Compound  Symmetry  Case  measured  Theory  Remark  Result
PbCl2-type ThS2  Pnma  -  -  B3LYP  -  calculated bandgap 2.6 eV
AlSb (aluminium antimonide)  -  -  electronic permittivity = 10.2 (optical dielectric constant)  HSEsol  -  ion-clamped dielectric constant 9.98
cubic aluminium nitride  F4̄3m, no. 216  -  AlN (P63mc): volume = 10.43 Å³/atom (diffraction)  LAK  -  cell volume per atom 10 Å³/atom
tetragonal titanium dodecaberyllide  -  -  -  r2SCANh  -  total magnetic moment per atom 0.0 Bohr magnetons per atom
K3SbS4  Cmc21  -  volume = 29.12 Å³/atom (diffraction)  RPBE  -  cell volume per atom 34 Å³/atom
hexagonal yttrium manganate  P6₃cm, no. 185  -  a = 6.128, c = 11.411 Å (180 K, diffraction)  optB86b-vdW  -  lattice parameter a 6.099 Å; lattice constant c 11.478 Å
CaAl₄O₇ (monocalcium dialuminate)  C2/c, no. 15  -  a = 12.894, b = 8.89, c = 5.449 Å (powder, X-ray diffraction, on the paper's own axes)  revPBE+D3  -  lattice parameter a 12.827 Å; lattice constant b 8.911 Å; lattice constant c 5.463 Å; ∠(a, c) 105.68 deg
KAg2SbS3  P-1  on the r2SCAN structure  -  G₀W₀@r2SCAN  -  calculated bandgap 2.8 eV
skutterudite cobalt triarsenide  -  -  a = 8.18 Å (cubic)  r2SCANh  -  lattice parameter a 8.172 Å
Na₃VB₆O₁₃  P2₁2₁2₁, no. 19  -  a = 7.736, b = 10.188, c = 12.57 Å (273 K, diffraction, on the paper's own axes)  vdW-DF2  -  lattice parameter a 7.751 Å; lattice constant b 10.385 Å; lattice constant c 12.727 Å
rock-salt hafnium(IV) carbide  Fm3̄m, no. 225  -  formation enthalpy = -230.1 kJ/mol, or -1.192 eV/atom (298 K)  PBE  -  formation energy per atom -0.9 eV atom⁻¹
stibnite diantimony trisulfide  -  -  -  BLYP  it relaxed far from the starting structure; from a calculation that gave no moduli  elastic tensor component C11 1.7 GPa; elastic tensor component C12 1.4 GPa; elastic tensor component C13 1.4 GPa; elastic tensor component C33 10.9 GPa; elastic tensor component C44 12.5 GPa; elastic tensor component C66 -1.2 GPa
Sc₂Al  P6₃/mmc, no. 194  -  -  r2SCAN  -  cell volume per atom 21 Å³/atom
zinc-blende aluminum monophosphide  -  -  zone-centre TO phonon = 13.2 THz  RPBE  -  zone-centre transverse optical phonon frequency 420 cm^-1
cubic CaZrO3  Pm-3m  -  volume = 12.99 Å³/atom (diffraction)  HSEsol  -  cell volume per atom 14 Å³/atom
Fe7C3  Pnma  -  -  optB88-vdW  -  formation energy per atom 0.0 eV atom⁻¹